First-principles data

Calculations on GaAlSb2 (space group Pmc21) with AM05 (remark: doubtful) yield an electron effective mass of 0.05 m_0.
Calculations on P2 Sc1 (space group P6/mmm, No. 191) with GGA-PBEsol yield a ρ_calc of 3.660 g/cm3, an average nearest-neighbour interatomic distance of 2.519 angstrom, a cell parameter a of 4.038 angstrom, a unit-cell parameter c of 3.435 angstrom and a P-site bond length averaged over the 3 nearest neighbours of 2.331 angstrom.
Calculations on Pt2 S1 Se3 (space group Cm, No. 8) with DFT-LDA (remark: doubtful) yield an average DOS within approximately ±0.2 eV of the Fermi level of 0.200 states/eV per atom.
Calculations on HfZrO4 (space group Pmmn) (+1.6% biaxial strain in the (001) plane) with PET-OMat-S (machine-learned potential) yield a strain energy of 9.777 meV/atom and a direction-averaged in-plane stress σip (positive for tension) of 8.343 GPa.
Calculations on cubic perovskite barium ruthenate (space group Pm-3m, No. 221) with GGA-PBEsol yield a net magnetic moment μ of 0.29 μB per atom. Experiment gives it a saturation moment per atom of 0.16 μB (3C cubic perovskite).
Calculations on 2H-SiC (space group P63mc) (+2% biaxial strain in the (0001) plane) with HSE06@PBE yield a calculated band gap of 3.34 eV. Experimentally, unstrained SiC (2H, P63mc) has a band gap of 3.2 eV.
With PBE+D3(BJ), we obtain for Mo1 S2 Se2 W1 (space group P3m1, No. 156) (biaxial ε∥ = +0.5%, (0001) plane) a cell parameter a of 3.227 angstrom, a unit-cell parameter c of 12.37 angstrom, a ρ_calc of 7.470 g/cm3, an average nearest-neighbour interatomic distance of 2.451 angstrom, a d_min(S–first shell) of 2.407 angstrom and a maximum distance from S to its first-shell neighbors of 2.415 angstrom.
Calculations on O6 Pb1 Sr1 Ti2 (space group Amm2, No. 38) with r²SCAN yield a calculated band gap of 2.69 eV. Measurements on Pb0.5Sr0.5TiO3 (alloy) find an optical gap of 3.55 eV (film).
Calculations on Gd2 Mn3 Ru1 (space group Ama2, No. 40) with PBE+U yield a cell parameter a of 8.918 angstrom, a lattice constant b of 9.412 angstrom and a unit-cell parameter c of 5.157 angstrom.
With PBE+D4, we obtain for Ga1 In1 Se2 (space group P6_3mc, No. 186) a lowest zone-centre optic mode frequency (negative when imaginary) of -65.10 cm⁻¹.
Calculations on Co5 Fe6 Ni1 (space group Pmmm, No. 47) (uniaxial strain ε = -1.6% along [010]) with GGA-PBE yield an average DOS within approximately ±0.4 eV of the Fermi level of 0.844 states/eV per atom, a spin polarisation of the electronic states near the Fermi level of -61.78 %, a max. atomic spin moment ms of 2.805 μ_B, a strain energy of 1.190 meV/atom and a tension-positive uniaxial stress of -2.147 GPa.
With PBE+D2, we obtain for alpha-MgCl2 (space group R-3m) (-1.2% biaxial strain in the (0001) plane) a strain energy of 1.759 meV/atom and a direction-averaged in-plane stress σip (positive for tension) of -1.056 GPa.
Calculations on cesium hexafluorobismuthate (CsBiF6) (space group R-3, No. 148) (biaxial ε∥ = +1%, (0001) plane) with GGA-PBE (remark: without LO-TO splitting) yield a highest phonon wavenumber at q = 0 (without LO–TO splitting) of 510 cm⁻¹.
Calculations on Hf2 N2 S1 (space group P6_3/mmc, No. 194) with GGA-PBEsol yield an electron effective mass of 0.44 m_0.
Calculations on Sn3HfZr2O9 (space group Cmmm) with SevenNet-0 (machine-learned potential) yield a V/N of 14.8 Å³ per atom.
Calculations on C2 Mo2 Nb1 Ta1 (space group P3m1, No. 156) (ordering with P3m1 symmetry, 10% of pairs unlike) with PET-OMat-S (machine-learned potential) yield an energy relative to the P3m1 ordering with 40% unlike pairs of 6.508 meV/atom.
With GGA-PBE, we obtain for FeNiO2 (space group P4/mmm) a V/N of 9.8 Å³ per atom.
With DFT-LDA, we obtain for La3 N3 O4 Ti2 (space group I-4m2, No. 119) (at 4 gigapascals) a V/N of 12.6 Å³ per atom.
With GGA-PBEsol, we obtain for Au1 Pd1 Sn1 Ti1 (space group F-43m, No. 216) (at 15 gigapascals) a V/N of 15.8 Å³ per atom.
Calculations on C1 Ca2 O6 Si1 (space group R32, No. 155) (ε_biax = +2.4% in the (0001) plane, all other strains zero) with GGA-PBE yield an average nearest-neighbour interatomic distance of 1.634 angstrom, a d_min(C–first shell) of 1.310 angstrom and a maximum distance from C to its first-shell neighbors of 1.310 angstrom.
Calculations on Li2GeS3 (space group Cc) with PET-OMat-S+D3(BJ) (machine-learned potential) yield a heat of formation of -1.01 eV/atom.
Calculations on Hf1 Si2 Zr1 (space group Pmmn, No. 59) with GGA-PBE yield a heat of formation of -0.53 eV/atom.
With r2SCAN+D3(BJ), we obtain for 2H-WSSe (space group P6_3mc, No. 186) (biaxial ε∥ = +1%, (0001) plane) (remark: without LO-TO splitting) a highest phonon wavenumber at q = 0 (without LO–TO splitting) of 419 cm⁻¹. Measurements on WSSe (P3m1) find a highest zone-centre phonon of 422 cm⁻¹ (film, 1 layer, 10 K, Raman).
Calculations on Cd1 Mg2 O4 Zn1 (space group Cm, No. 8) with MACE-MPA-0 (machine-learned potential) yield a V/N of 13.3 Å³ per atom.